First-principles data

RPBE gives Ru2Ir in P-3m1 (remark: doubtful: it includes the strain energy of another functional's geometry) a formation energy from the elements of 0.02 eV per atom.
HSE predicts that MgCd2Hg3Se6 in P3m1, No. 156 (+3% [1-100] uniaxial strain) (remark: doubtful: the step to a band edge, which was taken from another method's bands, may not hold here) has a theoretical direct gap Eg,dir of 0.558 eV.
PBEsol0 gives La5LuO9 in Cm a theoretical direct gap Eg,dir of 6.113 eV.
HSE06@PBE gives ordered Ge0.25Si0.75O2 in C2/m, No. 12 (in the SnSi3O8 lattice) a theoretical band-gap energy of 4.34 eV.
WC gives wurtzite CdTe a hole effective mass (harmonic mean over directions) of 0.164 m_e. In experiments on CdTe (zincblende, F-43m), the hole mass is 0.66 m_e.
MACE-MPA-0 (machine-learned potential) gives RuNiGeSi in Pm (-1% biaxial strain in the (001) plane) a V/N of 13.6 Å^3/atom.
GGA-PBE gives Ta3VO10 in Pmm2, No. 25 (in the Ta3NbO10 lattice) an average distance from each atom to its closest neighbor of 1.901 Å and an average distance from the V site to its 5 nearest neighbors of 1.911 Å.
GGA-PBEsol gives ScNbO4 in P-4m2, No. 115 a formation energy from the elements of -3.08 eV per atom.
GGA-PBEsol gives ordered PtSi0.25Ge0.75 in Pm, No. 6 (-2.4% (001) biaxial strain) an electronic DOS in a window of about ±0.2 eV centered on the Fermi energy of 0.479 states/eV per atom.
PBE0@PBE predicts that InGaAsCl in R3m, No. 160 has a theoretical direct gap Eg,dir of 2.494 eV.
SCAN predicts that SnS2 in Fd-3m, No. 227 (-0.5% (001) biaxial strain) has a theoretical band-gap energy of 1.41 eV. Experiment gives unstrained SnS2 (2H, P-3m1) a band gap of 2.2 eV (indirect).
MACE-MPA-0 (machine-learned potential) gives HfVO4 in Pc, No. 7 (remark: without LO-TO splitting) a maximum zone-center phonon frequency (no LO-TO splitting) of 657 cm⁻¹.
GGA-PBE gives TaSiCSn in Pmm2, No. 25 (at p = 10 GPa) a V/N of 15.9 Å^3/atom.
GGA-PBEsol gives HfSnS4 in Cmmm, No. 65 (-0.8% (001) biaxial strain) a V/N of 22.3 Å^3/atom.
GGA-PBE gives ZnPt3 in P4/mmm (on the lattice of FePt3) an electronic DOS in a window of about ±0.4 eV centered on the Fermi energy of 0.744 states/eV per atom.
WC predicts that NiRu in P4/mmm, No. 123 (remark: without LO-TO splitting) has a maximum zone-center phonon frequency (no LO-TO splitting) of 231 cm⁻¹.
GGA-PBEsol predicts that NbN in I41md, No. 109 has a theoretical direct gap Eg,dir of 0.571 eV.
GW (G0W0 from PBEsol) predicts that wurtzite SiC (under biaxial strain of +1.5% in the (10-10) plane, other dimensions fixed) has a theoretical direct gap Eg,dir of 4.902 eV. In experiments on unstrained SiC (3C, F-43m), the smallest direct gap is 5.8 eV (X5v-X1c critical point transition, assigned with band calculation, reflectivity).
GGA-PBEsol predicts that CoMnV2O7 in C2 (-1.5% uniaxial strain along [010]) has a cell parameter a of 6.244 Å, a cell parameter along the b axis of 8.327 Å, a lattice parameter c of 5.056 Å, a density ρ of 4.246 g/cm3, an average distance from each atom to its closest neighbor of 1.772 Å and a shortest O–neighbor distance in the first coordination shell of 1.673 Å.
HSE06@PBE gives ZnGePAs in I212121 (-1% uniaxial strain along [010]) a theoretical band-gap energy of 1.30 eV.
PET-OMat-S (machine-learned potential) gives Cr3Pt in P63/mmc, No. 194 a formation energy from the elements of -0.01 eV per atom.
PBE+D3(BJ) gives β-quartz GeO2 in P6222 a V/N of 16.6 Å^3/atom. Measurements on GeO2 (P42/mnm) find a volume of 9.20 Å³/atom (diffraction).
PET-MAD-S 1.6 (machine-learned potential) gives K2TlIn in F-43m, No. 216 (-0.8% [110] uniaxial strain) a V/N of 32.2 Å^3/atom.
r²SCAN predicts that TiNbN2 in P4/mmm, No. 123 (-0.5% [001] uniaxial strain) has an electronic DOS in a window of about ±0.2 eV centered on the Fermi energy of 0.419 states/eV per atom and a mean magnitude of the group velocity on the Fermi surface of 8.571 10⁵ m/s.
PET-OMat-S (machine-learned potential) predicts that SrAl2Te4 in I422 has an elastic modulus C44 of 16.43 GPa, a Poisson's ratio (Voigt–Reuss–Hill average) of 0.251, an isotropic aggregate VP of 3.003 km s⁻¹, a transverse sound velocity vt of the polycrystalline aggregate of 1.731 km s⁻¹ and a θD from elastic constants of 176.2 K.
GGA-PBE gives Li2OsFeN6 in R-3, No. 148 (at p = 4 GPa) a V/N of 9.3 Å^3/atom.
PET-OMat-S (machine-learned potential) predicts that Na3As in Fm-3m, No. 225 (remark: without LO-TO splitting) has a maximum zone-center phonon frequency (no LO-TO splitting) of 172 cm⁻¹.
r²SCAN predicts that CuFeV4O12 in C2, No. 5 has a max. atomic spin moment ms of 4.070 μB.
LAK predicts that Sr2RhO4 in I4/mmm, No. 139 has an electronic DOS in a window of about ±0.2 eV centered on the Fermi energy of 0.299 states/eV per atom, a spin polarisation in the vicinity of the Fermi level of -89.78 % and a max. atomic spin moment ms of 0.636 μB.
MACE-MPA-0 (machine-learned potential) gives Ni4GeSi3 in R3 (+1% biaxial strain in the (0001) plane) a V/N of 11.8 Å^3/atom.
GFN1-xTB (tight binding) gives PbSi5C6 in P3m1, No. 156 an elastic modulus C13 of 77.83 GPa, an elastic modulus C33 of 400.8 GPa and an elastic modulus C44 of 96.31 GPa.
PBE+U gives BaDyMn2O6 in Cmmm, No. 65 a V/N of 12.0 Å^3/atom.